DFT results

crystal; space group; system; theory; result; measured
NaNbO2; P63/mmc; -; DFT-r2SCAN; "density 5.64 g/cc; energy above the lowest-energy combination of other phases -88 meV atom⁻¹; cohesive energy E_c 5.76 eV per atom"; -
SrPb2S3; P-3m1; -; DFT-r2SCAN; theoretical energy band gap 1.52 eV; -
CuAl2SbTe2; I-4m2; -; DFT-r2SCAN; mean atomic volume 28.1 A^3/atom; -
SrCdSiS4; Ama2; -; DFT-r2SCAN; "density 3.50 g/cc; cohesive energy E_c 4.09 eV per atom"; SrCdSiS4 (orthorhombic): density 3.559 g/cm³ (single crystal, calculated from X-ray cell)
KLiCa2(PO4)2; P-3; -; DFT-r2SCAN; magnetization M 0.00 Bohr magnetons per atom; -
Ac2Ni2I; P-6m2; -; r2SCAN+rVV10; magnetization M 0.00 Bohr magnetons per atom; -
ZrCoAl; P-62m; -; DFT-r2SCAN; enthalpy of formation -0.51 eV per atom; -
Ti2PNCl2; P-3m1; -; DFT-r2SCAN; "solar absorptance of a flat surface 63 %; localized surface plasmon resonance quality factor −ε_1/ε_2 at 633 nm 0.00; power reflection coefficient at 633 nm 29 %; daylight transmittance at a film thickness of 10 nm 48 %"; -
SrRhAl4Si2; P4/mmm; -; DFT-PBEsol; ρ(300 K) 24.2 μΩ·cm; -
LiRh2As; Fm-3m; -; DFT-r2SCAN; enthalpy of formation -0.57 eV per atom; -
GaAlS2; P3m1; -; DFT-HSE06; theoretical energy band gap 2.14 eV; -
NbO2(ClO2); P21; -; r2SCAN+rVV10; "density 3.72 g/cc; energy above the lowest-energy combination of other phases 223 meV atom⁻¹; cohesive energy E_c 4.79 eV per atom"; -
BiSbTe3; R3m; -; HSE06+D3; mean atomic volume 31.4 A^3/atom; -
SrMg3Sb2H2; P-3m1; temperature: 600, doping: 20; scattering in proportion to the density of states in r2SCAN with spin-orbit coupling; "Seebeck coefficient at 600 K and an electron concentration of 10²⁰ cm⁻³ with a scattering rate proportional to the density of states -80 μV K⁻¹; p-type Seebeck coefficient S (10²⁰ cm⁻³, 600 K, DOS-proportional scattering) 104 μV K⁻¹"; -
MgGa2; P-62m; -; linear response in PBEsol; EPC constant λ 0.55; -
YSbTe; I4/mmm; -; DFT-PBEsol; theoretical energy band gap 0.00 eV; -
Ni3Hg2S2; R-3m; -; DFT-r2SCAN; "density 9.17 g/cc; energy above the lowest-energy combination of other phases 18 meV atom⁻¹; cohesive energy E_c 3.26 eV per atom; electronic DOS g(E_F) 0.43 per eV per atom"; -
NaCu3TiSe4; P-43m; -; DFT-HSE06; mean atomic volume 22.9 A^3/atom; -
LiMnSb; P4/nmm; -; DFT-r2SCAN; "electron density-of-states effective mass 3.29 m0; electron effective mass in the lightest direction 1.26 m0; maximum directional electron effective mass 2.14 m0; vertical energy gap from the conduction band edge to the next band up 0.00 eV; m*_DOS,h 3.04 m0; effective hole mass m_h* along the direction of smallest mass 0.67 m0"; -
AgBr4; R-3m; -; DFT-r2SCAN; "optical transmission window width above the lowest-energy plasmon 0.62 eV; energy width of the hyperbolic regime 0.77 eV; CIELAB chroma C*_ab 8; L* value 53; redness (a*) -7; CIELAB b* -4"; -
Ag2Nb4O11; Cmm2; -; DFT-HSE06; "theoretical direct band gap 3.83 eV; density 5.69 g/cc"; Ag2Nb4O11 (R3c): smallest direct gap 3.3 eV (powder, UV-visible diffuse reflectance)
Rb4Au3; I-43d; -; DFT-r2SCAN; mean atomic volume 39.5 A^3/atom; -
indium telluride chloride (InTeCl); Pm; -; r2SCAN with spin-orbit coupling; bandgap computed using r2SCAN with SOC 1.45 eV; -
ThGe2O6; R32; -; DFT-PBEsol; "electronic dielectric constant 5.03; lowest zone-center optical phonon frequency -18 1/cm; highest phonon frequency at Γ with the non-analytical term correction 804 1/cm"; -
indium selenide chloride (InSeCl); Cm; -; HSE06+D3; enthalpy of formation -0.94 eV per atom; -
LiZr3N4; Pm-3m; -; DFT-r2SCAN; "phonon-limited resistivity at room temperature along the most conductive direction (r2SCAN) 20.81 μΩ·cm; r2SCAN electrical resistivity anisotropy ratio (max/min) 1; phonon-limited resistivity at 77 K from the Ziman formula (r2SCAN) 1.30 μΩ·cm; phonon-limited temperature coefficient of resistivity α (300 K) 0.48 % per K; electron transport lifetime τ_tr at room temperature (Drude model, r2SCAN) 9.2 fs; plasma energy ħω_p (r2SCAN) 5.06 eV"; -
KIO3; R-3; -; a learned potential, harmonic, on a structure that the potential relaxed and DFT didn't; "MLIP-predicted lowest ω_opt(Γ) (< 0 if imaginary) -45 1/cm; ML-potential frequency of the top Gamma-point phonon excluding the LO shift 825 1/cm; minimum phonon frequency over cell-doubling q-points with a machine-learned interatomic potential (negative values denote imaginary frequencies) -33 1/cm; wavenumber of the largest imaginary mode from a machine-learned force field (written as negative, 0 if absent) -45 1/cm; upper limit of the phonon spectrum predicted by an ML potential 838 1/cm"; -
Li5Pd4Zn2Ga7; P-3m1; -; DFT-r2SCAN; enthalpy of formation -0.45 eV per atom; -
brannerite-type cadmium metavanadate; C2/m; -; r2SCAN+rVV10; "density 4.89 g/cc; energy above the lowest-energy combination of other phases -31 meV atom⁻¹; cohesive energy E_c 5.49 eV per atom"; density 4280 kg/m³
1T'-molybdenum ditelluride; -; -; r2SCAN+rVV10; "density 7.45 g/cc; energy above the lowest-energy combination of other phases 15 meV atom⁻¹; cohesive energy E_c 3.96 eV per atom; electronic DOS g(E_F) 0.21 per eV per atom"; "density 7.67 g/cm³ (β, monoclinic); MoTe2 (P63/mmc): cohesive energy 4.05 eV per atom (heats of formation)"
Nb2S3Cl4; P1; -; r2SCAN+rVV10; theoretical energy band gap 1.62 eV; -
ZrCd; P4/mmm; -; DFT-r2SCAN; enthalpy of formation -0.09 eV per atom; -